First-principles data

TiNbRuAl5 (space group P4/mmm)
functional: r2SCAN meta-GGA
lattice constant a: 3.809 Å
lattice constant c: 8.438 Å
density: 5.109 g/cm³
mean distance to the nearest neighbour: 2.694 Å
mean distance from Nb to its 12 nearest neighbours: 2.828 Å

Mo6IrCu (space group Pm-3)
functional: r2SCAN meta-GGA
lattice constant a: 4.930 Å

PuCl3 (space group P6_3/m), point defect Ca_Pu, sublattice concentration 1/6
functional: DFT (PBEsol)
lattice constant a: 7.295 Å
lattice constant c: 4.128 Å
mean distance from the doped site to its 9 nearest neighbours: 2.881 Å
change in volume per atom: -0.454 %

Ta2Pt (space group I4/mcm), point defect Nb_Ta, sublattice concentration 1/16
functional: r2SCAN meta-GGA
lattice constant a: 6.396 Å
lattice constant c: 5.166 Å
mean distance from the doped site to its 15 nearest neighbours: 3.115 Å
change in volume per atom: 0.037 %

TaCuAl2 (space group P4/mmm)
functional: r2SCAN meta-GGA
lattice constant a: 3.940 Å
lattice constant c: 3.780 Å

Mg3Pb4Se7 (space group C2/m)
functional: r2SCAN meta-GGA
lattice constant a: 18.08 Å
lattice constant b: 4.173 Å
lattice constant c: 10.43 Å

Cs2NaVO4 (space group P21/m)
functional: r2SCAN meta-GGA
lattice constant a: 6.053 Å
lattice constant b: 6.164 Å
lattice constant c: 8.320 Å
density: 4.325 g/cm³
mean distance to the nearest neighbour: 2.128 Å
β of the conventional cell: 92.97 °
experimental value: a = 8.399, b = 6.247, c = 6.148 Å (diffraction, on the paper's own axes)

K2AsHF6 (space group P1)
functional: HSE06 hybrid DFT
lattice constant a: 4.847 Å
lattice constant b: 6.447 Å
lattice constant c: 6.968 Å

ordered Hf0.5Zr0.25Ti0.25O2 (space group Pm), point defect N_O (site 7 of 8), doped with 6.25% nitrogen
functional: DFT (PBEsol)
lattice constant a: 5.506 Å
lattice constant b: 3.272 Å
lattice constant c: 6.407 Å
mean distance from the doped site to its 12 nearest neighbours: 2.409 Å
change in volume per atom: 0.474 %

α-RbN3 (space group I4/mcm), point defect Sr_Rb, sublattice concentration 1/8
functional: r2SCAN meta-GGA
lattice constant a: 6.227 Å
lattice constant c: 7.583 Å
mean distance from the doped site to its 8 nearest neighbours: 2.741 Å
change in volume per atom: -0.985 %

NiAs-type AlAs, point defect Na_Al, sublattice concentration 1/18
functional: r2SCAN meta-GGA
lattice constant a: 3.764 Å
lattice constant c: 5.964 Å
mean distance from the doped site to its 6 nearest neighbours: 2.727 Å
change in volume per atom: 1.157 %

HfTi2C2 (space group R-3m)
functional: r2SCAN meta-GGA
lattice constant a: 3.163 Å
lattice constant c: 22.76 Å
density: 7.535 g/cm³
mean distance to the nearest neighbour: 2.150 Å
shortest distance between two atoms: 2.109 Å

Fe2Co3Pt3 (space group Pmmm)
functional: r2SCAN meta-GGA
lattice constant a: 3.638 Å
lattice constant b: 3.782 Å
lattice constant c: 7.604 Å

Ba2CaSnSe4 (space group P2/m), In substituting for Sn, 1 in 4
functional: r2SCAN meta-GGA
lattice constant a: 7.709 Å
lattice constant b: 4.470 Å
lattice constant c: 7.773 Å
mean distance from the doped site to its 6 nearest neighbours: 3.059 Å
change in volume per atom: -0.319 %

ZrIr2Cu (space group P4/mmm)
functional: r2SCAN meta-GGA
lattice constant a: 3.992 Å
lattice constant c: 3.772 Å

Y8GeTe3Se3 (space group R-3m)
functional: r2SCAN meta-GGA
lattice constant a: 8.313 Å
lattice constant c: 20.95 Å

AsP, Sb substituting for As in a sheet, 1 in 16
functional: r2SCAN meta-GGA
lattice constant a: 3.450 Å
lattice constant b: 5.955 Å
height between the outermost atoms: 1.667 Å
mean distance from the doped site to its 3 nearest neighbours: 2.584 Å
change in area per atom: 0.926 %

NbMo2SiC4 (space group P3m1)
functional: r2SCAN meta-GGA
lattice constant a: 3.235 Å
lattice constant c: 11.07 Å

LaCo4Ga (space group P-6m2)
functional: DFT (PBEsol)
lattice constant a: 5.114 Å
lattice constant c: 3.811 Å

Mn4Pd3Ni (space group Fmmm)
functional: DFT (PBEsol)
lattice constant a: 5.751 Å
lattice constant b: 5.757 Å
lattice constant c: 13.33 Å
density: 8.996 g/cm³
mean distance to the nearest neighbour: 2.611 Å
mean distance from Mn to its 12 nearest neighbours: 2.712 Å

Mg2TaPd9 (space group P4/mmm)
functional: r2SCAN meta-GGA
lattice constant a: 3.927 Å
lattice constant c: 11.85 Å
density: 10.79 g/cm³
mean distance to the nearest neighbour: 2.750 Å
mean distance from Mg to its 12 nearest neighbours: 2.799 Å

TaMo3Ge4Si4 (space group Pm), point defect As_Si (next to 3 Ge, 3 Mo, 2 Si and 2 Ta), sublattice concentration 1/8
functional: r2SCAN meta-GGA
lattice constant a: 6.263 Å
lattice constant b: 3.415 Å
lattice constant c: 8.565 Å
mean distance from the doped site to its 10 nearest neighbours: 2.773 Å
change in volume per atom: 0.713 %

Y2AgNi3Ge4 (space group C222), point defect Al_Ge (site 2 of 3), sublattice concentration 1/12
functional: DFT (PBEsol)
lattice constant a: 5.748 Å
lattice constant b: 5.764 Å
lattice constant c: 9.837 Å
mean distance from the doped site to its 4 nearest neighbours: 2.381 Å
change in volume per atom: -0.009 %

Ba2Mg3AlGe4 (space group P-4m2)
functional: r2SCAN meta-GGA
lattice constant a: 4.678 Å
lattice constant c: 11.04 Å

H6AsNO4 (space group I-42d), W substituting for As, 1 in 4
functional: r2SCAN meta-GGA
lattice constant a: 7.795 Å
lattice constant c: 7.885 Å
mean distance from the doped site to its 4 nearest neighbours: 1.781 Å
change in volume per atom: 6.825 %

berndtite (SnS2) (space group P-3m1), point defect Y_Sn, sublattice concentration 1/9
functional: r2SCAN+D3(BJ)
lattice constant a: 3.709 Å
lattice constant c: 5.754 Å
mean distance from the doped site to its 6 nearest neighbours: 2.713 Å
change in volume per atom: -0.689 %

Cu2Al3 (space group P-3m1), point defect Sc_Al (6-fold site), sublattice concentration 1/27
functional: r2SCAN meta-GGA
lattice constant a: 4.138 Å
lattice constant c: 4.977 Å
mean distance from the doped site to its 6 nearest neighbours: 2.612 Å
change in volume per atom: 1.419 %

ordered K1.5Na0.5FeO4 (space group P-3m1)
functional: r2SCAN meta-GGA
lattice constant a: 5.771 Å
lattice constant c: 7.482 Å
experimental value: a = 5.827, c = 7.542 Å (glaserite type, powder X-ray diffraction)

orthorhombic CaVO3 (space group Pnma), point defect Na_V, sublattice concentration 1/8
functional: r2SCAN meta-GGA
lattice constant a: 5.399 Å
lattice constant b: 7.596 Å
lattice constant c: 5.321 Å
mean distance from the doped site to its 6 nearest neighbours: 2.168 Å
change in volume per atom: 3.240 %

wolframite-type GaTaO4, point defect Ni_Ta, sublattice concentration 1/4
functional: r2SCAN meta-GGA
lattice constant a: 4.526 Å
lattice constant b: 5.524 Å
lattice constant c: 4.945 Å
mean distance from the doped site to its 6 nearest neighbours: 1.892 Å
change in volume per atom: -2.793 %

Mg3Ru3Ga2B (space group P31m), point defect Pb_Mg, sublattice concentration 1/9
functional: r2SCAN meta-GGA
lattice constant a: 6.845 Å
lattice constant c: 3.129 Å
mean distance from the doped site to its 13 nearest neighbours: 2.870 Å
change in volume per atom: 1.992 %

AlB3PAs3 (space group Pm)
functional: r2SCAN meta-GGA
lattice constant a: 5.792 Å
lattice constant b: 3.461 Å
lattice constant c: 6.135 Å